DFT results

Zr2P2S (space group P-3m1, #164) was studied in r2SCAN meta-GGA, where its energy of formation equals -1.08 eV/atom. Within DFT (PBEsol), α-tin (space group Fd-3m, #227) (+1.5% biaxial strain in the (001) plane) is found to have a volume of 35.3 Å³/atom. In experiments on unstrained Sn (Fd-3m), the volume is 34.19 Å³/atom (diffraction). Within DFT (PBE), beta1-trinickel silicide is found to have a volume of 10.8 Å³/atom. Within DFT (PBEsol), Nb2ZrC3 (space group P-3m1, #164) (on the lattice of Hf2ZrC3) is found to have a resistivity times mean free path, ρλ (along c) of 12.61 10⁻¹⁶ Ω m².